## MoNi7 [P-6m2, #187], under biaxial strain of +1% in the (0001) plane, other dimensions fixed
EAM (force field) results
energy difference ΔE with respect to the unstrained lattice: 2.821 meV/atom
average in-plane normal stress (+ tensile, − compressive): 3.797 GPa

## In6O12W [R-3, #148], (11-20) plane strained biaxially by +0.75%
HSE06 results
computed minimum vertical band gap: 3.720 eV
energy difference ΔE with respect to the unstrained lattice: 0.993 meV/atom
average in-plane normal stress (+ tensile, − compressive): 1.981 GPa

## L12 TiAl3 [Pm-3m], +0.75% biaxial strain in the (001) plane
WC results
electronic DOS in a window of about ±0.2 eV centered on the Fermi energy: 0.595 states/eV per atom
Fermi-surface average of vF: 5.182 10⁵ m/s
energy difference ΔE with respect to the unstrained lattice: 1.202 meV/atom
average in-plane normal stress (+ tensile, − compressive): 1.626 GPa

## AlGa4InP6 [Pmm2, #25]
r²SCAN results
ΔHf: -0.52 eV/atom

## IrMg3O6 [R-3, #148]
r²SCAN results
a-axis length: 8.577 Å
c lattice constant: 10.14 Å
mass per unit volume: 5.571 g/cm^3
nearest-neighbor distance averaged over all atoms: 1.958 Å
minimum distance from Mg to its nearest neighbors: 2.011 Å
distance from Mg to its farthest first-shell neighbor: 2.182 Å

## AlCaIn2Mn [P4/mmm, #123], keeping the BaMnAlIn2 lattice
r²SCAN results
spin polarization near the Fermi level: 23.98 %

## Mo2S5Te3W2 [P3m1, #156]
r2SCAN+D3(BJ) results
a-axis length: 3.297 Å
c lattice constant: 25.97 Å
mass per unit volume: 7.490 g/cm^3
nearest-neighbor distance averaged over all atoms: 2.491 Å

## BN [Fmm2]
r2SCAN+rVV10 results
V/N: 8.9 Å³/atom
lab value: BN (F-43m): volume = 5.91 Å³/atom (diffraction)

## Ag2O4PbSi [I-4, #82], at a pressure of 12 GPa
PBE0 results
computed E_gap: 3.15 eV

## Pt3Se4 [R-3m, #166]
TM results
remark: doubtful: it includes the strain energy of another functional's geometry
ΔHf: -0.29 eV/atom

## AsGaIn2P2 [Immm, #71]
HSE06 results
electronic DOS in a window of about ±0.2 eV centered on the Fermi energy: 0.445 states/eV per atom

## AlAsB3P3 [Cm, #8]
PET-OMat-S (machine-learned potential) results
GH: 88.62 GPa
Hill-averaged Young's modulus: 212.8 GPa
Poisson's ratio (Voigt–Reuss–Hill average): 0.201
empirically estimated Vickers hardness: 13.38 GPa
polycrystalline longitudinal elastic wave velocity vl: 8.533 km s⁻¹
vt (polycrystal): 5.222 km s⁻¹